{"compound": "Sn₃SiSe₈", "space_group": "P3̄m1, #164", "method": "LDA (VWN)", "remark": "doubtful: the gap is so narrow that the bands may be crossed or inverted", "calculated band gap [eV]": 0.1}
{"compound": "LaGdH₆", "space_group": "R3̄m, #166", "method": "PBE", "density [g/cm³]": 6.337, "mean distance to the nearest neighbour [Å]": 2.293, "lattice constant a [Å]": 3.821, "lattice constant c [Å]": 18.79, "mean distance from the Gd site to its 8 nearest neighbours [Å]": 2.300}
{"compound": "GeBi₂Te₄", "system": "2D sheet, in-plane ε_xx = ε_yy = -0.5%", "method": "HSE06", "remark": "doubtful", "electron affinity [eV]": 4.0}
{"compound": "Si₂GeO₆", "space_group": "C222, #21", "system": "(001)-plane biaxial strain: +2%", "method": "PBE", "energy relative to the unstrained cell [meV/atom]": 4.054, "mean in-plane stress, positive in tension [GPa]": 2.332}
{"compound": "ZrVC₂", "space_group": "R3̄m, #166", "method": "WC", "density of states within about 0.2 eV of the Fermi level [states/eV per atom]": 0.434, "mean Fermi velocity [10⁵ m/s]": 4.074}
{"compound": "MnCo₇", "space_group": "Cmm2, #35", "method": "r²SCAN", "magnetic moment [μB/atom]": 2.0}
{"compound": "CoVBiO6", "space_group": "P42nm", "method": "PBE+U", "lattice constant a [Å]": 4.682, "lattice constant c [Å]": 9.523}
{"compound": "KLiTaNbO6", "space_group": "R3", "method": "SevenNet-l3i5+D3(BJ) (machine-learned potential)", "lowest optical phonon at the zone centre (negative if imaginary) [cm⁻¹]": 124.3}
{"compound": "Nb₃W₂Mo", "space_group": "P3m1, #156", "system": "-1.6% [112̄0] uniaxial strain", "method": "PBE", "lattice constant a [Å]": 4.568, "lattice constant c [Å]": 5.646, "density [g/cm³]": 12.21, "mean distance to the nearest neighbour [Å]": 2.767, "shortest distance from W to its first shell of neighbours [Å]": 2.761, "longest distance from W to its first shell of neighbours [Å]": 2.845}
{"compound": "HfTiW2Si4", "space_group": "Pm", "method": "r²SCAN", "density [g/cm³]": 9.875, "mean distance to the nearest neighbour [Å]": 2.507, "lattice constant a [Å]": 4.886, "lattice constant b [Å]": 3.948, "lattice constant c [Å]": 6.158, "β of the conventional cell [°]": 90.75}
{"compound": "LiI", "space_group": "P6₃mc, #186", "system": "-2.25% (0001) biaxial strain, out-of-plane dimension fixed", "method": "PBEsol", "lowest optical phonon at the zone centre (negative if imaginary) [cm⁻¹]": 26.12, "mean electronic relative permittivity": 3.375, "long-wavelength refractive index (mean over directions)": 1.837, "birefringence (extraordinary less ordinary index)": 0.005, "lab value": "unstrained LiI (NaCl type, Fm-3m): refractive index = 1.955 (at 589 nm, 291 K); unstrained LiI (phase not stated): electronic permittivity = 3.8 (square of refractive index)"}
{"compound": "Al3AsSb2", "space_group": "I-4m2", "method": "PBEsol", "electron effective mass [m_e]": 0.13}
{"compound": "TiTa₂NbC₄", "space_group": "Cmmm, #65", "system": "+1.6% (001) biaxial strain, out-of-plane dimension fixed", "method": "LDA", "density of states within about 0.2 eV of the Fermi level [states/eV per atom]": 0.329, "energy relative to the unstrained cell [meV/atom]": 12.90, "mean in-plane stress, positive in tension [GPa]": 11.99}
{"compound": "WP", "space_group": "P6̄m2, #187", "method": "CHGNet 0.3.0 (machine-learned potential)", "bulk modulus [GPa]": 196}
{"compound": "NaSb", "space_group": "P21/c", "system": "-2.4% biaxial strain in the (100) plane", "method": "PBEsol", "volume [Å³/atom]": 28, "lab value": "unstrained NaSb (P21/c): volume = 29.80 Å³/atom (diffraction)"}
{"compound": "Sc₂CO", "space_group": "P6̄m2, #187", "method": "r²SCAN", "density of states within about 0.2 eV of the Fermi level [states/eV per atom]": 0.029}